Calculated properties

ordered Mg0.6Cd0.4O (space group Immm, #71) / GGA-PBEsol / average volume per atom: 10.9 A^3/atom
AgCuAs2S2 (space group Pmn21, #31) / r2SCAN+D4 / average volume per atom: 20.9 A^3/atom
RbCrNb2O7 (space group Pmc21) / PBE+U / average volume per atom: 14.2 A^3/atom
ordered BaZr0.5Ti0.5O3 (space group P4mm, #99), +1.5% equibiaxial strain in (001) / PET-MAD-S 1.6 (machine-learned potential) / average volume per atom: 14.2 A^3/atom
Si3C2 (space group Imm2, #44), under 15 GPa pressure / GFN1-xTB (tight binding) / average volume per atom: 11.6 A^3/atom
MoReSTe3 (space group P3m1, #156), under 2 GPa pressure / r2SCAN+D3(BJ) / average volume per atom: 22.0 A^3/atom
ordered AlP0.5Sb0.5 (space group R3m, #160), under 8 GPa pressure / r²SCAN / average volume per atom: 22.5 A^3/atom
B2 CuZn / GGA-PBEsol / average volume per atom: 12.3 A^3/atom; vs experiment: volume 12.77 Å³/atom (diffraction)
WTiO4 (space group Pmn21, #31), +2% equibiaxial strain in (001) / GGA-PBEsol / average volume per atom: 10.9 A^3/atom
AgAl (space group P-6m2), +0.8% uniaxial strain along [0001] / SevenNet-0 (machine-learned potential) / average volume per atom: 17.0 A^3/atom; vs experiment: unstrained AgAl (R-3m): volume 17.18 Å³/atom (diffraction)
fcc metallic silver / GGA-PBEsol / average volume per atom: 16.6 A^3/atom; vs experiment: volume 17.06 Å³/atom (diffraction)
Ni3PdGe4 (space group Pm, #6) / r²SCAN / average volume per atom: 14.0 A^3/atom
NbCoSn (space group F-43m, #216), +0.75% equibiaxial strain in (001) / PET-OMat-S+D3(BJ) (machine-learned potential) / average volume per atom: 17.4 A^3/atom; vs experiment: unstrained NbCoSn (F-43m): volume 17.53 Å³/atom (diffraction)
Mo2Re2S5Se3 (space group Pm), -0.8% uniaxial strain along [010] / PBE+D3(BJ) / average volume per atom: 17.8 A^3/atom
Lu2Ni2In (space group P4/mbm) / r²SCAN / average volume per atom: 18.6 A^3/atom
ordered In0.4Al0.6P (space group Imm2, #44), -2% equibiaxial strain in (100) / GGA-PBEsol / average volume per atom: 21.7 A^3/atom
ZnGeCSe (space group I212121, #24), +1.5% equibiaxial strain in (100) / GGA-PBEsol / average volume per atom: 16.8 A^3/atom
zinc monoxide (ZnO) (space group P4/mmm, #123), -1% equibiaxial strain in (001) / LDA+U / average volume per atom: 13.2 A^3/atom; vs experiment: unstrained ZnO (P63mc): volume 11.90 Å³/atom (293 K, diffraction)
zirconium(IV) oxide (ZrO2) (space group Pbcn, #60) / optB88-vdW / average volume per atom: 12.5 A^3/atom; vs experiment: ZrO2 (P21/c): volume 11.72 Å³/atom (diffraction)
Sr2NbTiO6 (space group P4/mmm) / PET-OMat-S (machine-learned potential) / average volume per atom: 13.0 A^3/atom
CdZrCSe (space group P3m1, #156), uniaxially strained by -2% along [0001] / DFT-LDA / average volume per atom: 21.0 A^3/atom
NaLiNi2O4 (space group C2/m), -1% biaxial strain in the (001) plane / PET-OMat-S (machine-learned potential) / average volume per atom: 9.3 A^3/atom
ZrPtNi2Si4 (space group Pm, #6), under 16 GPa pressure / MACE-MPA-0 (machine-learned potential) / average volume per atom: 13.1 A^3/atom
ordered NaReAs0.5P0.5 (space group P4mm, #99), +3% equibiaxial strain in (001) / GGA-PBE / average volume per atom: 19.5 A^3/atom
VWSi4 (space group C2/m), +3% uniaxial strain along [010] / SevenNet-0 (machine-learned potential) / average volume per atom: 13.4 A^3/atom
Na2BaNI (space group P4/mmm, #123) / PET-OMat-S (machine-learned potential) / average volume per atom: 27.3 A^3/atom
PtPdSi (space group P42/mmc, #131) / GGA-PBE / average volume per atom: 15.7 A^3/atom
ordered Sn0.5Si4.5C (space group P3, #143), -1% equibiaxial strain in (0001) / PET-OMAD-S (machine-learned potential) / average volume per atom: 16.8 A^3/atom
HgGeSbBi (space group R3m, #160) / DFT-LDA / average volume per atom: 32.4 A^3/atom
Hf4ZrNbN6 (space group P3m1), +1.5% biaxial strain in the (0001) plane / r²SCAN / average volume per atom: 11.7 A^3/atom
ordered Si0.5Sn0.25Ge0.25 (space group P-4m2, #115) / MACE-MPA-0 (machine-learned potential) / average volume per atom: 24.5 A^3/atom
HfMo2N3 (space group P-6m2, #187) / r²SCAN / average volume per atom: 10.6 A^3/atom